- Sc4Ni2GaGe4 [C2/m]: DFT (r2SCAN) lowest optical phonon at the zone centre (negative if imaginary) 82.81 cm⁻¹
- monazite-type CaO4S: HSE12 calculated widest gap near the Fermi level 8.681 eV, calculated gap between filled and empty levels 8.681 eV
- FeHf3Rh2 [P4/mmm], Ni-for-Rh substitution (Ni_{Rh}), 1 out of 8: DFT (PBEsol) lattice constant a 3.171 Å, lattice constant c 9.637 Å, mean distance from the doped site to its 8 nearest neighbours 2.757 Å, change in volume per atom -0.795 %
- CZr3(11-20) slab [R-3m], 6.5 Å thick film: DFT (PBEsol) surface energy 2.17 J/m2
- Sc6Zr2O [C2/m], (100) surface, 11.6 Å film: DFT (r2SCAN) mean distance to the nearest neighbour 2.580 Å, distance between the film's outermost nuclei 9.583 Å, shortest distance between two atoms 2.176 Å
- HfS6Sn2 [P-31m]: OFR2 calculated band gap 0.92 eV
- Cl6InRbSn [P312]: MS1 mean electron mass 1.23 m_e
- 4H-CSi: evGW@r2SCAN calculated widest gap near the Fermi level 3.370 eV, calculated gap between filled and empty levels 3.370 eV; vs experiment: band gap = 3.3 eV (4H)
- MoNiSi(010) slab [Pnma], 9.0 Å thick film: r2SCAN+SOC work function 4.68 eV
- RhTi2 [I4/mmm], Lu-for-Rh substitution (Lu_{Rh}), 1 out of 9: DFT (r2SCAN) density of states within about 0.4 eV of the Fermi level 0.829 states/eV per atom
- Ca3Ni2Sb4Zn2 [P-3m1], Al-for-Zn substitution (Al_{Zn}), 1 out of 6: hybrid DFT (HSE06) density of states within about 0.4 eV of the Fermi level 0.359 states/eV per atom
- SrVSi2O7 [P21/m]: r2SCAN+rVV10 largest spin moment on one atom 0.781 μB
- Ba2GeTe5 [Cm], neutral vacancy on the Ge sublattice (V_{Ge}), 32-site supercell, all Δμ = 0 relative to the elemental phases: vdW-DF (remark: doubtful: it includes the strain energy of another functional's geometry) defect formation energy 0.02 eV
- Al6Co5Cu [Cmmm]: vdW-DF2 net moment 0.07 μB/atom
- LaPtGe2 [Cmcm]: r2SCAN+SOC volume 21.1 Å³/atom
- MgNaSb [P4/nmm]: DFT (r2SCAN) lattice constant a 4.641 Å, lattice constant c 7.630 Å, density 3.417 g/cm³, mean distance to the nearest neighbour 2.989 Å, shortest distance between two atoms 2.890 Å; vs experiment: a = 4.653, c = 7.64 Å (diffraction)